Simulation summary

Experiment gives unstrained NbSe2 (P63/mmc) a density of 6.3 g/cm³.
Q: What does r2SCAN+D3(BJ) give for hexagonal NbSe₂ (space group P6₃mc) (-0.5% uniaxial strain parallel to [11-20])?
A: The cell length a is 3.461 angstrom, the lattice constant c is 25.25 angstrom, the ρ is 6.383 g/cm³, the mean nearest-neighbour distance is 2.593 angstrom, the shortest Nb nearest-neighbour distance is 2.589 angstrom and the maximum first-shell Nb–neighbour separation r_max is 2.603 angstrom.

Q: What does HSE06 give for Mg4La4N4SO3 (space group Cm) (+4.5% biaxial strain in the (001) plane)?
A: The cell length a is 12.14 angstrom, the lattice parameter b is 8.034 angstrom, the lattice constant c is 8.175 angstrom, the ρ is 4.577 g/cm³, the mean nearest-neighbour distance is 2.162 angstrom and the shortest O nearest-neighbour distance is 1.982 angstrom.

When TiTe (P63/mmc) is measured, a = 3.83, c = 6.39 Å (NiAs type (B8)).
Q: What does r²SCAN give for NiAs-type TiTe (space group P63/mmc)?
A: The cell length a is 3.706 angstrom, the lattice constant c is 7.177 angstrom, the ρ is 6.826 g/cm³, the mean nearest-neighbour distance is 2.792 angstrom, the shortest Ti nearest-neighbour distance is 2.792 angstrom and the maximum first-shell Ti–neighbour separation r_max is 2.792 angstrom.

Task: estimate the r²SCAN result for tetragonal Ag₂LaO₄ (space group I4₁/a) (+0.75% (001) biaxial strain).
Answer: cell length a 6.130 angstrom, lattice constant c 10.35 angstrom, ρ 7.150 g/cm³, mean nearest-neighbour distance 2.132 angstrom, shortest Ag nearest-neighbour distance 2.064 angstrom and maximum first-shell Ag–neighbour separation r_max 2.079 angstrom

As measured, C22H12S4 (P-1) has a = 5.929, b = 7.85, c = 18.07 Å (single crystal, 93.2 K, single-crystal X-ray diffraction, on the paper's own axes).
Task: estimate the HSE06+D3 result for triclinic C₂₂H₁₂S₄ (space group P-1) (at 3 GPa).
Answer: cell length a 5.680 angstrom, lattice parameter b 7.324 angstrom, lattice constant c 17.77 angstrom, ρ 1.840 g/cm³, mean nearest-neighbour distance 1.227 angstrom and shortest S nearest-neighbour distance 1.721 angstrom

Q: What does r²SCAN give for orthorhombic Ba₂O₅Pd₃ (space group Cmmm) (at 15 GPa)?
A: The cell length a is 4.021 angstrom, the lattice parameter b is 20.30 angstrom, the lattice constant c is 3.434 angstrom, the ρ is 7.984 g/cm³, the mean nearest-neighbour distance is 2.122 angstrom and the shortest O nearest-neighbour distance is 1.982 angstrom.

Q: What does r²SCAN give for orthorhombic Pd₇Pt₃ (space group Amm2)?
A: The cell length a is 3.936 angstrom, the lattice parameter b is 3.906 angstrom, the lattice constant c is 19.58 angstrom, the ρ is 14.67 g/cm³ and the mean nearest-neighbour distance is 2.759 angstrom.

Q: What does HSE06 give for orthorhombic AlAs₂Ga₄Sb₃ (space group Imm2) (+2% (100) biaxial strain)?
A: The cell length a is 4.175 angstrom, the lattice parameter b is 21.46 angstrom, the lattice constant c is 6.073 angstrom, the ρ is 5.012 g/cm³, the mean nearest-neighbour distance is 2.552 angstrom and the shortest As nearest-neighbour distance is 2.503 angstrom.

Task: estimate the r²SCAN result for monoclinic Nb₃P₄Ta (space group Cm).
Answer: cell length a 11.92 angstrom, lattice parameter b 3.330 angstrom, lattice constant c 6.672 angstrom, ρ 7.622 g/cm³, mean nearest-neighbour distance 2.535 angstrom and interaxial angle β in the conventional cell 106.3 degrees

Q: What does r2SCAN+D3(BJ) give for orthorhombic MoS₈W₃ (space group Imm2) (-1.5% uniaxial strain parallel to [100])?
A: The cell length a is 3.122 angstrom, the lattice parameter b is 24.80 angstrom, the lattice constant c is 5.509 angstrom, the ρ is 7.039 g/cm³, the mean nearest-neighbour distance is 2.396 angstrom and the shortest W nearest-neighbour distance is 2.395 angstrom.

Task: estimate the r²SCAN result for trigonal Co₂Cu₃In₅ (space group P3m1) (at 4 GPa).
Answer: cell length a 3.039 angstrom, lattice constant c 21.18 angstrom, ρ 8.649 g/cm³, mean nearest-neighbour distance 2.631 angstrom, shortest Cu nearest-neighbour distance 2.427 angstrom and maximum first-shell Cu–neighbour separation r_max 2.692 angstrom

Q: What does HSE06 give for monoclinic MgO₁₀P₂V₂ (space group C2/m) (+1% uniaxial strain parallel to [010])?
A: The cell length a is 8.818 angstrom, the lattice parameter b is 6.426 angstrom, the lattice constant c is 6.338 angstrom, the ρ is 3.282 g/cm³, the mean nearest-neighbour distance is 1.580 angstrom and the shortest V nearest-neighbour distance is 1.595 angstrom.